Calculated properties

Q: What does r2SCAN give for Ti4Mn4Al in #51?
A: The total magnetic moment per atom is 0.51 μB/atom.

Q: What does r2SCAN give for Mn5Sn in P-62m?
A: The total magnetic moment per atom is 0.00 μB/atom.

Q: What does r2SCAN+U give for MnScTiO5 in #62?
A: The total magnetic moment per atom is 0.00 μB/atom.

Task: estimate the r2SCAN result for CrB2 in P63/mmc.
Answer: shear elastic modulus 216 GPa and Young's modulus 500 GPa
Experimentally, CrB2 (P6/mmm) has a shear modulus of 175 GPa (single crystal, 300 K, rectangular parallelepiped resonance) and a Young's modulus of 540 GPa.

Q: What does r2SCAN+rVV10 give for SbAsSe4 in #1?
A: The formation energy from the elements is -0.16 eV atom⁻¹.

Task: estimate the r2SCAN result for Ba3RhAs3 in P63.
Answer: theoretical density 4.87 g/cc, energy relative to competing phases 247 meV atom⁻¹, crystal binding energy relative to isolated atoms 3.84 eV atom⁻¹ and density of states at the Fermi level 0.94 per eV per atom

Q: What does r2SCAN give for SrZrO3 in C2/c?
A: The shear elastic modulus is 27 GPa and the Young's modulus is 73 GPa.
In experiments on SrZrO3 (perovskite, Pnma), the Young's modulus is 170 GPa.

Q: What does r2SCAN+U give for FeAlRh2O6 in #146?
A: The shear elastic modulus is 98 GPa and the Young's modulus is 258 GPa.

Task: estimate the r2SCAN result for FeRuGe in Pnma.
Answer: shear elastic modulus 59 GPa and Young's modulus 162 GPa

Task: estimate the r2SCAN+U result for La2TbTiO6 in Pmn21.
Answer: theoretical density 6.88 g/cc and energy relative to competing phases 36 meV atom⁻¹

Task: estimate the r2SCAN result for the (11-22) surface plane of CaMnBeAs2 in #156.
Answer: surface energy γ 0.82 J/m²

Task: estimate the r2SCAN+U result for CuRu2O6 in #60.
Answer: shear elastic modulus 60 GPa and Young's modulus 161 GPa

Q: What does HSE06+D3 give for BaCuO2 in #5?
A: The total magnetic moment per atom is 0.00 μB/atom.

Task: estimate the r2SCAN result for WNF in #14.
Answer: formation energy from the elements -1.45 eV atom⁻¹

Q: What does r2SCAN give for InGa3O6 in #146?
A: The average volume per atom is 10.3 A^3/atom.

Q: What does r2SCAN+rVV10 give for YRuGaSb3 in #129 (no spin)?
A: The theoretical density is 7.41 g/cc, the crystal binding energy relative to isolated atoms is 4.28 eV atom⁻¹ and the density of states at the Fermi level is 0.465 per eV per atom.

Task: estimate the r2SCAN+rVV10 result for PtRh2Se5 in #14.
Answer: total magnetic moment per atom 0.00 μB/atom

Q: What does HSE06 give for Tl2CuF6 in #119?
A: The calculated minimum direct energy gap is 3.76 eV, the theoretical density is 6.23 g/cc and the energy relative to competing phases is 47 meV atom⁻¹.

Task: estimate the r2SCAN result for Fe2MnGe in #123.
Answer: theoretical density 8.09 g/cc, crystal binding energy relative to isolated atoms 4.20 eV atom⁻¹ and density of states at the Fermi level 0.398 per eV per atom

Q: What does r2SCAN+U give for Ga4VO8 in #12?
A: The theoretical density is 5.31 g/cc and the energy relative to competing phases is 0 meV atom⁻¹.

Q: What does r2SCAN give for Fe2Co in #164?
A: The total magnetic moment per atom is 2.40 μB/atom.

Q: What does r2SCAN+rVV10 give for Al2SiTe in #122?
A: The shear elastic modulus is 33 GPa and the Young's modulus is 83 GPa.

Q: What does r2SCAN give for W9C in #139?
A: The theoretical density is 18.49 g/cc, the energy relative to competing phases is 147 meV atom⁻¹, the crystal binding energy relative to isolated atoms is 7.82 eV atom⁻¹ and the density of states at the Fermi level is 0.53 per eV per atom.

Q: What does PBEsol give for BiPt3O4 in Pm-3n?
A: The formation energy from the elements is -0.43 eV atom⁻¹.

Q: What does r2SCAN give for SrSc2IrO6 in #4?
A: The theoretical density is 6.56 g/cc, the energy relative to competing phases is 128 meV atom⁻¹ and the crystal binding energy relative to isolated atoms is 6.15 eV atom⁻¹.

Q: What does r2SCAN+rVV10 give for VSBr in P21/m (remark: the magnetic order is undecided)?
A: The maximum local magnetic moment is 1.72 Bohr magnetons, the magnetization is 0.35 T and the lowest energy among non-FM spin configurations, referenced to FM is 1 meV per magnetic atom.

Task: estimate the r2SCAN+rVV10 result for Li2HfTeO6 in #34.
Answer: average volume per atom 11.1 A^3/atom

Task: estimate the r2SCAN result for Hf2TiTaGa2 in #115.
Answer: formation energy from the elements -0.42 eV atom⁻¹

Q: What does r2SCAN give for strontianite (SrCO3)?
A: The theoretical density is 3.80 g/cc, the energy relative to competing phases is -455 meV atom⁻¹ and the crystal binding energy relative to isolated atoms is 6.05 eV atom⁻¹.
Experiment gives it a density of 3.73 g/cm³ (strontianite).

Q: What does r2SCAN give for CaAl2TaS6 in P1?
A: The formation energy from the elements is -1.45 eV atom⁻¹.

Task: estimate the r2SCAN result for ZnW2O5 in P1.
Answer: calculated minimum direct energy gap 0.52 eV

Q: What does r2SCAN+rVV10 give for Zr(CO3)2 in #2?
A: The theoretical density is 3.16 g/cc, the energy relative to competing phases is 38 meV atom⁻¹ and the crystal binding energy relative to isolated atoms is 6.43 eV atom⁻¹.